{"formula": "Y₂ScN₃", "sg": "P-3m1", "xc": "derived from AMSET without the carriers' screening of phonons (r2SCAN's bands fitted to HSE06's, with spin-orbit coupling), and from the phonons' Boltzmann equation (r2SCAN)", "maximum n-type thermoelectric figure of merit at 300 K using the computed κ_L": 0.052}
{"formula": "B2 thallium chloride(100) surface", "xc": "DFT-r2SCAN", "γ_surf [J m⁻²]": 0.2}
{"formula": "Cu₂MgSiSe₄", "sg": "I-42m", "xc": "DFT-HSE06", "theoretical smallest valence-to-conduction band separation at the same k-point [eV]": 2.01}
{"formula": "TiNb2C3", "sg": "P-3m1", "xc": "DFT-r2SCAN", "crystallographic density D_x [g cm⁻³]": 6.85, "E_compound − E_competing phases [meV per atom]": 10, "cohesive energy (E_coh) [eV per atom]": 7.50, "DOS at the Fermi level [per eV per atom]": 0.31}
{"formula": "Ca₆CdMnO₈", "sg": "P4/mmm", "xc": "r2SCAN+U", "lowest zone-center optical phonon frequency [cm⁻¹]": -23, "highest Γ-point phonon frequency without LO–TO splitting [cm⁻¹]": 489}
{"formula": "Th₃Cd₂C", "sg": "Cmmm", "xc": "DFT-r2SCAN", "bulk elastic modulus [GPa]": 70}
{"formula": "ZrSnSe₄", "sg": "Imm2", "xc": "HSE06 with spin-orbit coupling", "CBM spin splitting (HSE06) [meV]": 28, "HSE06 band gap including spin-orbit coupling [eV]": 0.38, "VBM spin splitting (HSE06) [meV]": 55, "HSE06 lowest direct band gap minus fundamental band gap, both including spin–orbit coupling [eV]": 0.77, "valley splitting Δ_v of the valence band edge at the HSE06 level [meV]": 0.000}
{"formula": "V₁₂O₂₉", "sg": "Pm", "xc": "r2SCAN+U", "V/N [Å³/atom]": 13}
{"formula": "Zr₆ZnPb₂", "sg": "P-62m", "xc": "DFT-r2SCAN", "net magnetic moment μ [μB per atom]": 0.0}
{"formula": "Be₄Te₃Se", "sg": "P-4m2", "xc": "DFT-r2SCAN", "ε_elec from r2SCAN": 6.62}
{"formula": "ZnGeAsP", "sg": "I212121", "case": "temperature: 900, bands: hse06, doping: 19", "xc": "Boltzmann transport at a constant relaxation time (r2SCAN's bands fitted to HSE06's, with spin-orbit coupling)", "thermoelectric power from the band structure alone for 10¹⁹ electrons/cm³ at 900 K [μV/K]": -496, "conductivity effective mass m*_c for 10¹⁹ cm⁻³ n-type doping at 900 K [m0]": 0.38, "Fermi surface complexity factor at an electron concentration of 10¹⁹ cm⁻³ and 900 K": 8.5, "maximum n-type power factor at 900 K (τ = 10 fs) [μW/(cm K²)]": 120.6, "maximum n-type power factor along the best axis at 900 K (τ = 10 fs) [μW/(cm K²)]": 129.8, "n-type power factor anisotropy at 900 K (best-axis peak over worst-axis value at the same doping)": 1.2}
{"formula": "HfGeSe", "sg": "P4/nmm", "xc": "Meep, on r2SCAN", "365 nm extinction ratio as a wire-grid polarizer [dB]": 37.2, "TM transmittance of the wire-grid polarizer at 365 nm [%]": 62}
{"formula": "KNaMg₂Si₄O₁₀F₂", "sg": "C2/m", "measured": "volume = 12.02 Å³/atom (diffraction)", "xc": "DFT-PBEsol", "V/N [Å³/atom]": 12}
{"formula": "RbMnIO₆", "sg": "P312", "xc": "r2SCAN+U", "V/N [Å³/atom]": 16}
{"formula": "NaZnAs", "sg": "P4/nmm", "xc": "DFT-HSE06", "formation enthalpy [eV per atom]": -0.5}
{"formula": "chromium oxide trifluoride (CrOF₃)", "sg": "P4₁", "xc": "r2SCAN+U", "theoretical energy band gap [eV]": 2.0}
{"formula": "BaGaGe", "sg": "P63/mmc", "xc": "DFT-r2SCAN", "V/N [Å³/atom]": 28}
{"formula": "Sr2CeO4", "sg": "Pbam", "case": "(110) surface", "xc": "DFT-r2SCAN", "γ_surf [J m⁻²]": 1.1}
{"formula": "Au₃In(100) surface", "sg": "Pmmn", "xc": "DFT-r2SCAN", "γ_surf [J m⁻²]": 0.8}
{"formula": "HfZrN₂", "sg": "R-3m", "xc": "DFT-r2SCAN", "ħω_p (r²SCAN) [eV]": 7.88, "300 K resistivity of 8-nm-wide square nanowires calculated with the r²SCAN functional [μΩ cm]": 26.7, "phonon contribution to the resistivity at 77 K (Ziman formula, r2SCAN meta-GGA) [μΩ cm]": 2.25, "Drude relaxation time at 300 K (r2SCAN) [fs]": 4.2, "r2SCAN phonon-limited TCR at 300 K [% per K]": 0.409, "r2SCAN electrical resistivity anisotropy ratio (max/min)": 1.22}
{"formula": "indium monotelluride-II", "measured": "InTe (I4/mcm): formation enthalpy = -17.2 kcal/mol (298 K)", "xc": "DFT-PBEsol", "formation enthalpy [eV per atom]": -0.3}
{"formula": "BaTb₂Te₄(101) surface", "sg": "Pnma", "xc": "DFT-r2SCAN", "γ_surf [J m⁻²]": 0.6}
{"formula": "K2MnV2O7", "sg": "P-421m", "xc": "r2SCAN+U", "remark": "without LO-TO splitting", "highest phonon wavenumber at q = 0 (without LO–TO splitting) [cm⁻¹]": 928}
{"formula": "ZnCo2S4", "sg": "Fd-3m", "case": "(110) surface, no spin", "xc": "DFT-r2SCAN", "remark": "may be polar", "γ_surf [J m⁻²]": 1.1}
{"formula": "BaZn(BO₃)F(0001) surface", "sg": "P-6", "xc": "DFT-r2SCAN", "γ_surf [J m⁻²]": 0.7}
{"formula": "NbNi₂Al₅(114) surface", "sg": "I4/mmm", "case": "no spin", "xc": "r2SCAN+rVV10", "γ_surf [J m⁻²]": 1.8}
{"formula": "Mn₆Ga₂C", "sg": "P4/mmm", "xc": "DFT-r2SCAN", "maximum atomic magnetic moment μ_max [μ_B]": 3.84, "magnetic polarization J [T]": 0.49, "absolute spin polarisation at the Fermi level [%]": 17, "energy change from FM to the most stable non-FM ordering [meV per magnetic atom]": -78}
{"formula": "Ca3FeRhO6", "sg": "R-3c", "case": "gap: G0W0, wavelength: 193, period: 100, width: 30, height: 200", "xc": "Meep, on r2SCAN with the gap of VASP's G0W0@r2SCAN", "193 nm extinction ratio as a wire-grid polarizer [dB]": 43.2, "TM transmittance of the wire-grid polarizer at 193 nm [%]": 8}
{"formula": "Na2LiBe2F7", "sg": "P-421m", "xc": "r2SCAN+rVV10", "crystallographic density D_x [g cm⁻³]": 2.54, "E_compound − E_competing phases [meV per atom]": 8, "cohesive energy (E_coh) [eV per atom]": 4.82}
{"formula": "AgPtAsS₂", "sg": "Cmc2₁", "xc": "r2SCAN+rVV10", "formation enthalpy [eV per atom]": -0.4}
{"formula": "Ta₂Nb₂C₃", "sg": "C2/m", "xc": "DFT-r2SCAN", "crystallographic density D_x [g cm⁻³]": 11.11, "E_compound − E_competing phases [meV per atom]": 10, "DOS at the Fermi level [per eV per atom]": 0.36}
{"formula": "Mg₆TiO₈", "sg": "Fm-3m", "xc": "r2SCAN+rVV10", "net magnetic moment μ [μB per atom]": 0.0}